DFT results

formula & symmetry & case & method & remark & result & lab value \\
\hline
Cd2 N3 Ta1 & #12 & +2.4% uniaxial strain along [100], other dimensions held & DFT-r2SCAN & - & elastic strain energy 6.890 meV atom⁻¹; applied uniaxial stress (σ > 0 for tension) 7.115 GPa & - \\
C10H4I2N4S4 & #14 & - & rVV10 & - & conduction-band effective mass 1.31 m_e & - \\
Al1 Hf2 Zn1 & #47 & - & GAM & without LO-TO splitting & highest phonon wavenumber at q = 0 (without LO–TO splitting) 322 cm-1 & - \\
CsKGe2H6 & Pm & - & DFT-r2SCAN & - & S-wave velocity of the polycrystalline material 1.508 km/s; elastic-constant Debye temperature TD 185.3 K & - \\
Fe6 Mn1 & #12 & +1% uniaxial strain along [010] & PBEsol+DMFT & not the ground state & largest local d moment surviving at long times in the paramagnet 0.655 μ_B; highest instantaneous on-site magnetic moment of the d electrons 2.147 μ_B; effective mass enhancement 1.893 & - \\
Pd2 Ti1 & #139 & - & AM05 & - & calculated band gap Eg 0.00 eV & - \\
tetracobalt nitride (Co4N) & #221 & - & AM05 & - & magnetic moment 1.23 μB per atom & - \\
Cu1 Sc3 & #221 & - & LAK & - & avg. Fermi velocity vF 1.353 10⁵ m/s & - \\
Ca2 Rh3 Ti1 & #166 & +3.6% biaxial strain in the (11-20) plane, other dimensions held & DFT-r2SCAN & - & average nearest-neighbor distance 2.744 Å; minimum distance from Rh to its nearest neighbors 2.612 Å; distance from rhodium to the furthest atom in its first coordination sphere 3.313 Å & - \\
Li2 Mg1 S4 Si1 & #82 & +2% biaxial strain in the (001) plane, other dimensions held & DFT-HSE06 & - & conduction-band effective mass 0.49 m_e & - \\
Fe1 O3 Pt1 & #65 & - & TPSS & - & average DOS within approximately ±0.2 eV of the Fermi level 0.391 states/eV per atom; spin polarization near the Fermi level -76.61 %; largest on-site spin moment 3.652 μ_B & - \\
Hf5Ir & C2/m & - & PET-MAD-S 1.6 (machine-learned potential) & - & ΔEf -0.33 eV atom⁻¹ & - \\
Co1 Fe1 Pd6 & #123 & - & HSE03 & - & magnetic moment 0.98 μB per atom & - \\
Al1 Ga1 Ni12 Ta2 & #139 & - & PET-OMat-S (machine-learned potential) & - & B0 204 GPa & - \\
Ga2O3 & Pnma & +0.75% uniaxial strain along [100] & PET-OMat-S+D3(BJ) (machine-learned potential) & - & V/N 11.9 Å^3/atom & unstrained Ga2O3 (C2/m): volume 10.44 Å³/atom (273 K, diffraction) \\
Al1 Cu2 Ti1 & #225 & - & MACE-MPA-0 (machine-learned potential) & - & V/N 13.7 Å^3/atom & volume 13.66 Å³/atom (diffraction) \\
SnGeSi4 & P-3m1 & - & HSE12 & doubtful & calculated lowest direct bandgap 0.797 eV & - \\
Al1 As2 In5 P4 & #156 & - & HSEsol & - & calculated lowest direct bandgap 0.966 eV & - \\
Co5PtPdNi3 & Amm2 & - & PET-OMat-S (machine-learned potential) & - & B0 182 GPa & - \\
HP-clinoenstatite magnesium metasilicate & - & +2% biaxial strain in the (100) plane & DFT (LDA) & - & conduction-band effective mass 0.42 m_e & - \\
In1 Na4 S8 Sc1 Y2 & #12 & +2% biaxial strain in the (100) plane & DFT-r2SCAN & - & distance from yttrium to the furthest atom in its first coordination sphere 2.760 Å; strain perpendicular to the (100) plane -1.005 % & - \\
Fe1 La2 Li1 O6 & #148 & +1.5% uniaxial strain along [0001], other dimensions held & LDA+U & not the ground state & magnetic moment 0.30 μB per atom & - \\
Cr1 Ni6 Sn1 & #123 & - & DFT (LDA) & doubtful: it includes the strain energy of another functional's geometry & ΔEf -0.10 eV atom⁻¹ & - \\
B2 Ba2 Co1 O6 & #166 & +1.2% biaxial strain in the (0001) plane & DFT-r2SCAN & - & spin polarization near the Fermi level -100 %; largest on-site spin moment 2.683 μ_B; elastic strain energy 3.069 meV atom⁻¹; mean in-plane stress σ∥ (positive = tensile) 3.553 GPa & - \\